Simulation summary

With r2SCAN, we obtain for Sr4Fe4O11 [Cmmm] (-1% uniaxial strain along [001]) an a-axis length of 7.691 Å, a unit-cell parameter b of 10.99 Å, a cell length c of 5.413 Å, a ρ of 5.442 g/cm³, a mean NN distance of 2.037 Å and a smallest first-neighbour distance of strontium of 2.528 Å. Measurements on Sr4Fe4O11 (Cmmm) find a = 7.702, b = 10.974, c = 5.473 Å (diffraction, on the paper's own axes). Calculations on rhombohedral Rh5MnY3 [R-3] with PBE yield an a-axis length of 8.096 Å and a cell length c of 17.17 Å. With PBEsol, we obtain for hexagonal Hg3Li [P63/mmc] (+1.2% (0001) biaxial strain) an a-axis length of 6.318 Å, a cell length c of 4.706 Å, a ρ of 12.43 g/cm³, a mean NN distance of 2.945 Å, a smallest first-neighbour distance of lithium of 2.945 Å and a largest Li–ligand distance in the first coordination shell of 3.159 Å. As measured, unstrained Hg3Li (Ni3Sn type, P63/mmc) has a = 6.24, c = 4.79 Å. Calculations on tetragonal TiHfSr2O6 [P4/m] (-0.5% uniaxial strain parallel to [001]) with PBEsol yield an a-axis length of 5.604 Å, a cell length c of 4.033 Å, a ρ of 6.524 g/cm³, a mean NN distance of 2.103 Å, a smallest first-neighbour distance of strontium of 2.613 Å and a largest Sr–ligand distance in the first coordination shell of 3.060 Å. Calculations on rhombohedral ordered Ge0.625Si0.375 [R3m] (+0.75% uniaxial strain parallel to [0001]) with PBEsol yield an a-axis length of 3.935 Å, a cell length c of 38.85 Å, a ρ of 4.278 g/cm³, a mean NN distance of 2.406 Å, a smallest first-neighbour distance of silicon of 2.403 Å and a largest Si–ligand distance in the first coordination shell of 2.412 Å. With PBEsol, we obtain for delafossite AlAgO2 [R-3m] (-1.2% uniaxial strain parallel to [0001]) an a-axis length of 2.889 Å, a cell length c of 18.05 Å, a ρ of 6.370 g/cm³, a mean NN distance of 1.954 Å, a smallest first-neighbour distance of aluminum of 1.916 Å and a largest Al–ligand distance in the first coordination shell of 1.916 Å. When unstrained AlAgO2 (3-layer polytype, R-3m) is measured, a = 2.887, c = 18.316 Å (powder XRD). Calculations on rhombohedral Ti6HfC7 [R-3m] (-4.5% (0001) biaxial strain) with PBE yield an a-axis length of 2.964 Å, a cell length c of 54.44 Å, a ρ of 6.615 g/cm³, a mean NN distance of 2.139 Å, a smallest first-neighbour distance of titanium of 2.129 Å and a largest Ti–ligand distance in the first coordination shell of 2.135 Å. Calculations on trigonal AlGaIn4As6 [P3m1] (+1.6% (0001) biaxial strain) with LDA yield an a-axis length of 4.240 Å, a cell length c of 20.27 Å, a ρ of 5.290 g/cm³, a mean NN distance of 2.539 Å, a smallest first-neighbour distance of aluminum of 2.439 Å and a largest Al–ligand distance in the first coordination shell of 2.542 Å. With r2SCAN, we obtain for orthorhombic Co2Ru2NbTa [Imm2] (-1% uniaxial strain parallel to [010]) an a-axis length of 4.821 Å, a unit-cell parameter b of 4.957 Å, a cell length c of 6.960 Å, a ρ of 11.86 g/cm³, a mean NN distance of 2.564 Å and a smallest first-neighbour distance of tantalum of 2.835 Å. With PBEsol, we obtain for rhombohedral TiCdSb2 [R3m] an a-axis length of 4.462 Å, a cell length c of 17.67 Å, a ρ of 6.601 g/cm³ and a mean NN distance of 2.742 Å. With PBEsol, we obtain for In4As3Sb [Cm] (+0.8% uniaxial strain along [100]) an a-axis length of 14.65 Å, a unit-cell parameter b of 4.379 Å, a cell length c of 7.581 Å, a ρ of 5.593 g/cm³, a mean NN distance of 2.660 Å and a smallest first-neighbour distance of indium of 2.622 Å. With r2SCAN, we obtain for hexagonal ordered Sn0.25Ge0.75 [P-6m2] an a-axis length of 4.173 Å, a cell length c of 13.69 Å, a ρ of 5.413 g/cm³, a mean NN distance of 2.497 Å, a smallest first-neighbour distance of tin of 2.596 Å and a largest Sn–ligand distance in the first coordination shell of 2.837 Å.